compound & symmetry & system & functional & remark & result & lab value \\
\hline
ThAu & Cmcm & - & DFT-PBEsol & without LO-TO splitting & highest-frequency Γ mode without LO–TO splitting 134 cm-1 & - \\
Li2NiO2 & Immm & - & rev-vdW-DF2 & - & G$_{H}$ 49.84 GPa; aggregate Young's modulus Y (VRH) 128.0 GPa; Poisson's ratio from the Hill-averaged bulk and shear moduli 0.284; polycrystalline longitudinal sound velocity 6.708 km/s; shear sound speed (polycrystalline) 3.682 km/s & - \\
Fe3TeO6 & R-3 & - & DFT-PBEsol & not the ground state & magnetization M 1.20 μB per atom & - \\
BaS$_{2}$Sn & P2$_{1}$/c, no. 14 & under uniaxial strain of +2% in the [010] direction, other dimensions fixed & DFT-r2SCAN & without LO-TO splitting & highest-frequency Γ mode without LO–TO splitting 288 cm-1 & - \\
C$_{5}$PbSi$_{4}$ & R3m, no. 160 & under biaxial strain of -3.6% in the (0001) plane, other dimensions fixed & DFT-r2SCAN & doubtful: the gap is so narrow that the bands may be inverted & reciprocal of the direction-averaged inverse hole effective mass 0.587 m_0 & - \\
zinc monosulfide & P6$_{3}$/mmc, no. 194 & - & MACE-MPA-0 (machine-learned potential) & - & ΔE relative to R3m 318.5 meV atom⁻¹ & - \\
ordered Sn$_{0.5}$Ge$_{0.25}$Si$_{0.25}$O$_{2}$ & Pmmm, no. 47 & - & MACE-MPA-0 (machine-learned potential) & - & bulk modulus 200 GPa & - \\
Bi2S2Se & P-3m1 & - & PBE+D3(BJ) & - & density ρ 5.609 g/cc; average distance from each atom to its closest neighbor 2.692 angstrom; lattice parameter a 4.412 angstrom; c-axis length 9.852 angstrom; ⟨d⟩ from the Bi site to its 4 NNs 2.729 angstrom & - \\
Hf3CN2 & C2/m & C2/m order with 44% unlike pairs & DFT-r2SCAN & - & electronic density of states near the Fermi level (within about 0.4 eV) 0.236 states/eV per atom; energy per atom referenced to the C2/m-ordered phase with 50% unlike pairs -2.227 meV atom⁻¹ & - \\
NiCoZnSi & F-43m & at 6 GPa & DFT-PBE & without LO-TO splitting & highest-frequency Γ mode without LO–TO splitting 308 cm-1 & - \\
STe$_{5}$Zr$_{3}$ & P3m1, no. 156 & under biaxial strain of -3% in the (0001) plane, other dimensions fixed & PBE+D3(BJ) & - & average distance from each atom to its closest neighbor 2.792 angstrom; shortest bond length from S to its first coordination sphere 2.541 angstrom; distance from sulfur to the furthest atom in its first coordination sphere 2.541 angstrom & - \\
ordered Ta$_{0.5}$Nb$_{0.5}$WS$_{4}$ & Cmmm, no. 65 & - & DFT-PBE & - & electronic density of states near the Fermi level (within about 0.4 eV) 0.429 states/eV per atom & - \\
C$_{6}$HfSi$_{3}$Ta$_{2}$ & P3m1, no. 156 & - & PET-OMAD-S (machine-learned potential) & - & lowest zone-center optical phonon frequency (negative if imaginary) 38.83 cm-1 & - \\
ordered NbS$_{0.25}$Se$_{1.75}$ & P3m1, no. 156 & -3% (0001) biaxial strain & PBE+D3(BJ) & - & average volume per atom 19.4 Å^3/atom & - \\
cubic BaSnO3 & Pm-3m & - & GLLB-SC & doubtful & reciprocal of the direction-averaged inverse hole effective mass 1.259 m_0 & - \\
AgCl$_{2}$Cu & P3m1, no. 156 & +1.2% (0001) biaxial strain & DFT (LDA) & - & effective mass of electrons 0.18 m_0 & - \\
manganous chloride & C2/m, no. 12 & - & PBE0 & - & magnetization M 0.00 μB per atom & - \\
Al$_{2}$LaO$_{6}$Sc & P4/mmm, no. 123 & at the lattice parameters of LaYAl$_{2}$O$_{6}$ & DFT (LDA) & doubtful & reciprocal of the direction-averaged inverse hole effective mass 0.834 m_0 & - \\
gallium monoarsenide & - & - & DFT-PBEsol & without LO-TO splitting & highest-frequency Γ mode without LO–TO splitting 263 cm-1 & highest zone-centre phonon 267.5 cm⁻¹ (zone-centre TO phonon) \\
ordered Al$_{0.5}$InGa$_{0.5}$S$_{3}$ & R3, no. 146 & - & DFT-PBEsol & - & density ρ 4.404 g/cc; average distance from each atom to its closest neighbor 2.418 angstrom; lattice parameter a 6.328 angstrom; c-axis length 16.92 angstrom; ⟨d⟩ from the S site to its 4 NNs 2.534 angstrom & - \\
ordered SrZr$_{0.5}$Ti$_{0.5}$O$_{3}$ & P4mm, no. 99 & - & DFT-PBE & doubtful: it includes the strain energy of another functional's geometry & ΔE$_{f}$ -3.19 eV atom⁻¹ & - \\
O$_{6}$Pb$_{2}$SnTi & I4mm, no. 107 & external pressure of 6 GPa & DFT-PBE & - & lattice parameter a 5.660 angstrom; c-axis length 8.054 angstrom; density ρ 8.714 g/cc; average distance from each atom to its closest neighbor 2.086 angstrom; shortest bond length from O to its first coordination sphere 1.887 angstrom; distance from oxygen to the furthest atom in its first coordination sphere 2.054 angstrom & - \\
Au$_{3}$CsO$_{2}$ & P$\bar{3}$m1, no. 164 & at the lattice parameters of CsAg$_{3}$O$_{2}$ & GLLB-SC & - & computed direct gap E$_{g}$,dir 2.755 eV & - \\
aluminum monophosphide & P$\bar{6}$m2, no. 187 & - & DFT-PBEsol & - & average volume per atom 16.4 Å^3/atom & - \\